DFT results

compound & space group & system & experiment & method & remark & result \\
\hline
Al6P5N & P31m & neutral Al vacancy (site 1 of 3), 36-atom cell & - & rSCAN & doubtful: the moment doesn't fit the electron count, so bands are partly filled on this k-mesh & theoretical max. energy gap near E_F 0.997 eV; theoretical occupied-unoccupied gap 0.000 eV \\
monoclinic Mg2GeSiN4 & Pc, #7 & C substitutional on N (C_N) (site 2 of 4), 1-in-16 replacement & - & DFT-LDA & - & theoretical max. energy gap near E_F 2.526 eV; theoretical occupied-unoccupied gap 0.295 eV \\
NbSbO5 & Cc & - & - & HSE06@PBE & - & theoretical max. energy gap near E_F 3.702 eV; theoretical occupied-unoccupied gap 3.702 eV \\
BiSb3Te6 & P1 & - & BiSb3Te6 (alloy, R-3m): band gap 0.17 eV (FTIR absorption edge) & HSE06+D3(BJ) & - & theoretical max. energy gap near E_F 0.265 eV; theoretical occupied-unoccupied gap 0.265 eV \\
tetragonal LaSi2NbO8 & I-4m2, #119 & neutral Si-site vacancy (V_Si) (site 2 of 2), 36-atom supercell & - & DFT (r2SCAN) & - & theoretical max. energy gap near E_F 1.667 eV; theoretical occupied-unoccupied gap 1.667 eV \\
triclinic Al3Ga3AsSb5 & P1, #1 & neutral As on the Sb site (As_Sb) (site 3 of 5), 24-atom supercell & - & hybrid DFT (HSE06) & - & theoretical max. energy gap near E_F 0.742 eV; theoretical occupied-unoccupied gap 0.742 eV \\
SrTiO3 & Pm & Bi substituting for Ti, 1 in 6 & undoped SrTiO3 (cubic perovskite, Pm-3m): band gap 3.3 eV (indirect, approximate) & HSE03 & - & theoretical max. energy gap near E_F 1.310 eV; theoretical occupied-unoccupied gap 0.688 eV; net spin magnetisation per cell 1 μB; largest atomic spin magnetic moment 0.150 μB \\
MgCdHgTe3 & Imm2 & - & - & DFT (PBEsol) & - & theoretical max. energy gap near E_F 0.567 eV; theoretical occupied-unoccupied gap 0.567 eV \\
orthorhombic gallium scandium aluminum oxide GaScAl2O6 & Imm2, #44 & F substitutional on O (F_O) (next to 2 Al and 1 Sc), 1-in-24 replacement & - & DFT (PBEsol) & - & theoretical max. energy gap near E_F 2.640 eV; theoretical occupied-unoccupied gap 0.000 eV \\
monoclinic scandium aluminum indium nitride Sc3AlInN5 & Cm, #8 & neutral Sc-site vacancy (V_Sc) (site 3 of 3), 30-atom supercell & - & HSEsol & doubtful: the moment doesn't fit the electron count, so bands are partly filled on this k-mesh & theoretical max. energy gap near E_F 2.058 eV; theoretical occupied-unoccupied gap 0.000 eV; net spin magnetisation per cell 2.494 μB; largest atomic spin magnetic moment 0.381 μB \\
trigonal Cd4S3Se & P3m1, #156 & - & - & hybrid DFT (HSE06) & - & theoretical max. energy gap near E_F 1.802 eV; theoretical occupied-unoccupied gap 1.802 eV \\
Cd6ZnTe7 & Cm & - & - & DFT (r2SCAN) & - & theoretical max. energy gap near E_F 1.198 eV; theoretical occupied-unoccupied gap 1.198 eV \\